DFT results

crystal  symmetry  observed  functional  rigidity modulus [GPa]  elastic modulus [GPa]
hexagonal ReB2  P63/mmc  shear modulus = 276 GPa (polycrystal, 300 K, resonant ultrasound spectroscopy), Young's modulus = 661 GPa (hexagonal ReB2 type, 295 K, resonant ultrasound spectroscopy)  PBE  273  646
LaYPS  I41md  -  r2SCAN  53  133
TlPb4SbO6  Cmm2  -  r2SCAN+rVV10  13  35
SrMoO4  P4/nbm  SrMoO4 (I41/a): shear modulus = 33 GPa, Young's modulus = 87 GPa  r2SCAN  36  93
Rb2AgTaS4  Fddd  -  r2SCAN+rVV10  10  25
Hg3IBr5  Cc  -  r2SCAN+rVV10  7  17
SrPtF6  R-3m  -  r2SCAN  24  65
LaLuS3  Cmcm  -  r2SCAN  39  101
ordered AuI0.5Br0.5  P42cm  -  r2SCAN+rVV10  8  22
ZrTi2Nb  Pmmn  -  PBE  32  88
GdNi2Si  Cmcm  -  r2SCAN  45.6  122
TlAuS  Pnma  -  r2SCAN+rVV10  5  14